Calculated properties

When monoclinic AuSb (space group P2₁/m, No. 11) is calculated with PET-OMat-S (machine-learned potential), the volume is 23.1 Å^3/atom.

We ran HISS on rhombohedral HgZn₅S₄Te₂ (space group R3, No. 146) and found that its volume is 23.3 Å^3/atom.

We ran hybrid DFT (HSE06) on trigonal ZrAg₅O₃ (space group P31m, No. 157) and found that its volume is 15.8 Å^3/atom.

We ran hybrid DFT (HSE06) on monoclinic Ca₂N₂F (space group C2/c, No. 15) and found that its volume is 14.8 Å^3/atom.

We ran hybrid DFT (HSE06) on tetragonal MgPt₂In (space group I4/mmm, No. 139) ((001) biaxial strain, ε = +3%) and found that its volume is 16.8 Å^3/atom.

When Ge2SSe (space group I41/amd) (at 2 GPa) is calculated with DFT-PBEsol, the volume is 19.7 Å^3/atom.

When trigonal ZrSnTe₄ (space group P3m1, No. 156) is calculated with vdW-DF3-opt1, the volume is 31.0 Å^3/atom.

When Ti6Nb3NiPd2 (space group Cmmm) is calculated with hybrid DFT (HSE06), the volume is 16.0 Å^3/atom.

When TiNi2 (space group Fd-3m) is calculated with hybrid DFT (HSE06), the volume is 12.2 Å^3/atom.

In experiments on Li3P (P63/mmc), the volume is 14.63 Å³/atom (167 K, diffraction). We ran DFT (r2SCAN) on hexagonal Li₃P and found that its volume is 14.5 Å^3/atom.

When rhombohedral RbNa₄AuP₂ (space group R-3m, No. 166) is calculated with SCAN+rVV10, the volume is 24.9 Å^3/atom.

We ran Stillinger-Weber (force field) on monoclinic Cd₆S₅Te (space group Cm, No. 8) and found that its volume is 26.2 Å^3/atom.

When Ti3O (P-31c) is measured, the volume is 13.72 Å³/atom (diffraction). We ran DFT-PBEsol on rhombohedral Ti₃O (space group R-3c, No. 167) and found that its volume is 13.3 Å^3/atom.

When tetragonal Cs₂MoOF₅ (space group I4mm, No. 107) ((001) biaxial strain, ε = -2.4%) is calculated with DFT (LDA), the volume is 17.9 Å^3/atom.

When hexagonal Hf₅TiS₆ (space group P-62m, No. 189) ((0001) biaxial strain, ε = +1%) is calculated with PET-OMAD-S (machine-learned potential), the volume is 16.5 Å^3/atom.

We ran DFT (r2SCAN) on orthorhombic InGa₂N₃ (space group Imm2, No. 44) ((100) biaxial strain, ε = -1%) and found that its volume is 12.5 Å^3/atom.

We ran r2SCAN+D3(BJ) on Mo3SnS6Se2 (space group P3m1) and found that its volume is 19.6 Å^3/atom.

We ran optB88-vdW on cubic ZrCu₂Ga (space group Fm-3m, No. 225) and found that its volume is 15.1 Å^3/atom.

We ran hybrid DFT (HSE06) on tetragonal Ti₅Ru₃ (space group P4/mmm, No. 123) and found that its volume is 14.8 Å^3/atom.

When La2RuRhGe2 (space group P-4m2) is calculated with PET-OMat-S (machine-learned potential), the volume is 22.3 Å^3/atom.

When hexagonal Pb₅HgSe₄Te₂ (space group P-6m2, No. 187) is calculated with DFT-PBEsol, the volume is 35.9 Å^3/atom.

When orthorhombic PbSi₄C₂Ge₃ (space group Imm2, No. 44) is calculated with HISS, the volume is 17.7 Å^3/atom.

When tetragonal Co₂Ni₃Cu (space group P4/mmm, No. 123) is calculated with DFT (r2SCAN), the volume is 10.7 Å^3/atom.

When orthorhombic Ra₂SO (space group Imm2, No. 44) is calculated with DFT (r2SCAN), the volume is 30.1 Å^3/atom.